Ru2AgCu5 (No. 156), +3% uniaxial strain along [0001] by PET-OMat-S (machine-learned potential) -> cell volume per atom 13.5 Å3/atom
Ta4W3Ru (No. 47) by PBEsol -> cell volume per atom 16.3 Å3/atom
YIrAgAl5 (No. 12), -1% uniaxial strain along [010] by PBEsol -> cell volume per atom 17.9 Å3/atom
C14 TaCo2 (No. 194), +2.4% biaxial strain in the (10-10) plane by PBEsol -> cell volume per atom 12.5 Å3/atom; vs experiment: unstrained TaCo2 (Fd-3m): volume = 12.59 Å³/atom (diffraction)